compound	space group	system	functional	remark	average volume per atom [A^3/atom]	observed
Sn5Ge3Si2	Imm2	-	PET-MAD-S 1.6 (machine-learned potential)	-	28.3	-
PmPo	Fm-3m	-	PBEsol	-	32.4	volume 32.16 Å³/atom (diffraction)
SrNbNO2	P4/mmm	-	revPBE0	-	13.2	-
AlAg2Cu5	C2/m	-	PET-OMat-S (machine-learned potential)	-	13.7	-
Pt3Si4	C2/m	-	PBEsol	-	15.8	-
SrPbMo2O8	I-4	+1.6% [001] uniaxial strain	HSE06	-	15.1	-
SnGeSe2	C2	-	SCAN+rVV10	-	25.1	-
NaBaVF6	P312	-1% (0001) biaxial strain	r²SCAN	-	16.2	-
LiAgHgSiTe4	Pc	-	PBEsol	-	30.1	-
Na3Cu3P2S8	P1	-	PET-OMat-S (machine-learned potential)	-	20.7	-
CsSrCO3F	P-6m2	-	PET-OMat-S (machine-learned potential)	-	18.2	-
TaTiIr10	Pmmm	-	PBEsol	-	14.3	-
MnNiSeS	Pmm2	+2% [010] uniaxial strain	r2SCAN+rVV10	-	17.3	-
FeCoAl2	I4/mmm	-	MACE-MPA-0 (machine-learned potential)	-	11.6	-
Mo4W5	C2/m	-	r²SCAN	-	15.8	-
Ru6Al4SiGe	C2/m	-0.5% uniaxial strain along [100]	SevenNet-0 (machine-learned potential)	-	13.4	-
Cd3PbSe4	Pm-3m	-	MS1	-	24.7	-
Pb2Mg6Se4Te3S	Fmm2	-3% (001) biaxial strain	r²SCAN	-	30.5	-
BaMgAg2Al	F222	I-4m2 configuration	PBEsol	-	24.1	-
Ba2SrY3Ag3Sn3	Imm2	-2% (100) biaxial strain	HSE06	-	29.0	-
Au2In2S3Te	C2	-	PBEsol	-	25.2	-
Li2CdSiS3Te	Cm	-	PET-MAD-S 1.6 (machine-learned potential)	-	22.7	-
Hf6CuGa2	P-62m	at p = 8 GPa	PBEsol	-	18.0	-
AlTi	C2/m	-	r²SCAN	-	18.0	-
MgLaScO4	Aem2	-	PBEsol	-	12.5	-
Ba4Mg3Al	P4/mmm	-	r2SCAN+SOC	-	40.2	-
Ta4AlW5	P4/mmm	+1.2% (100) biaxial strain	EAM (force field)	-	17.0	-
TaRuCoNi	Pmmm	-	PBEsol	-	12.7	-
NiGe2SeTe2	I4/mmm	-	PBEsol	not the ground state; doubtful	21.7	-
Co2PtNi4	Imm2	-	EAM (force field)	-	11.4	-
TaPt6Ga	Cmmm	-	r²SCAN	-	15.4	-
RbK7O4	Imm2	-	r²SCAN	-	26.3	-